Compound, Symmetry, Case, Theory, Remark, Result, experiment
ordered Rb3TeSe0.5S0.5, P3, -, optB86b-vdW, -, theoretical band gap Eg 1.51 eV, -
Ga2Al2B2Sb5P, C2, -, MACE-MPA-0 (machine-learned potential), -, bulk modulus B 67 GPa, -
SnGe5C2, R3m, -1.5% biaxial strain in the (0001) plane, PET-OMAD-S (machine-learned potential), -, elastic strain energy 4.326 meV per atom; mean in-plane stress σ∥ (positive = tensile) -2.499 GPa, -
PtNi2Al, I-4m2, -, rMS-RPBEl, -, D(E) averaged from about 0.2 eV below to about 0.2 eV above EF 0.951 states/eV per atom; avg. Fermi velocity vF 2.615 10⁵ m/s; spin polarisation of the electronic states near the Fermi level -66.06 %; maximum local spin moment 0.555 μB, -
PbHg4S5, Imm2, -, r2SCAN+rVV10, -, harmonic mean of the directional hole effective masses 1.713 mₑ, -
TiVS2Te2, P-6m2, lattice fixed to that of TiMoS2Te2, r2SCAN+rVV10, -, lowest optical-branch frequency at the BZ center (negative for an imaginary mode) 27.92 1/cm, -
CaInCrF6, P312, -, LDA, -, average electron effective mass 2.23 mₑ, -
Y4In2O9, Cm, -, r2SCAN+D3(BJ)-ATM, doubtful: it includes the strain energy of another functional's geometry, alloy formation enthalpy from the C2/m parent compounds Y2O3 and In2O3 36.34 meV per atom, -
W3Te4, P63/m, under uniaxial strain of -3% in the [1-100] direction, PET-OMat-S (machine-learned potential), without LO-TO splitting, top zone-centre optical mode 201 1/cm, -
HfTi2VN4, P3m1, -, revTPSS, -, D(E) averaged from about 0.2 eV below to about 0.2 eV above EF 0.504 states/eV per atom, -
lanthanum diselenide, C2/m, -, PBEsol, without LO-TO splitting, top zone-centre optical mode 215 1/cm, -
TaRuAs, F-43m, -, evGW0@r2SCAN, -, theoretical band gap Eg 0.85 eV, -
cubic antiperovskite Ca3NBi, -, external pressure of 2 GPa, PBEsol, -, lattice constant a 4.792 Å; calculated density 5.178 g/cm³; ⟨dNN⟩ 2.595 Å; shortest N–neighbor distance in the first coordination shell 2.396 Å; distance from N to its farthest first-shell neighbor 2.396 Å; ΔV/V -3.117 %, Ca3NBi (Pm-3m) at ambient pressure: a = 4.888 Å (powder X-ray diffraction)
calcium thiogallate, Cccm, -, PBEsol, -, ε(0) 11.3, "CaGa2S4 (orthorhombic, Fddd): static permittivity = 15"
Al2B5N6P, R3m, -1.5% biaxial strain in the (0001) plane, revTPSS, -, D(E) averaged from about 0.4 eV below to about 0.4 eV above EF 0.045 states/eV per atom, -
LiAuSb2, C2/m, -, PBEsol, doubtful: it relaxed to a cell whose proportions differ from the given one's by over 8%, polycrystalline transverse sound velocity 1.604 km/s; Debye temperature from elastic wave velocities 191.7 K, -